[PBEsol] TaPt₃ intermetallic [Pmmn, orthorhombic]: volume = 15 Å³/atom; vs observed: volume = 15.39 Å³/atom (diffraction)
[r2SCAN] Zr₃NbTa₆Si₈ (zirconium niobium tantalum silicide) [P1, triclinic]: volume = 16 Å³/atom
[rigid-ion Morse (force field)] Mg2SiGeO6 [C2/m]: volume = 9 Å³/atom
[PET-MAD-S 1.6 (machine-learned potential)] Sc₂Ru₄GaTl intermetallic [P4/mmm, tetragonal]: volume = 16 Å³/atom
[HISS] SrRh₂S₆ (strontium rhodium sulfide) [P3̄1m, trigonal]: volume = 20 Å³/atom
[r2SCAN+D3(BJ)] C₄Cl₄S₃ [P1̄, triclinic]: volume = 21 Å³/atom; vs observed: volume = 21.18 Å³/atom (180 K, diffraction)
[rVV10] C6H2Br2N2O [P212121], at 2 GPa: volume = 12 Å³/atom; vs observed: C6H2Br2N2O (P212121) at ambient pressure: volume = 13.87 Å³/atom (200 K, diffraction)
[PBEsol] Ag2CdGeSe3Te [Cm], +0.5% uniaxial strain along [100]: volume = 27 Å³/atom
[MACE-MPA-0 (machine-learned potential)] GeMg₄O₅ [I4/mmm, tetragonal], at a pressure of 5 GPa: volume = 10 Å³/atom
[PBEsol] NaPb₄Ta₃O₁₂ (sodium lead tantalum oxide) [Im3̄m, cubic]: volume = 13 Å³/atom
[MACE-MPA-0 (machine-learned potential)] In4Bi [P-3m1]: volume = 29 Å³/atom
[PBEsol] Sr₃RuFe₂O₉ (strontium ruthenium iron oxide) [P3̄m1, trigonal], biaxially strained by -0.5% in the (112̄0) plane: volume = 11 Å³/atom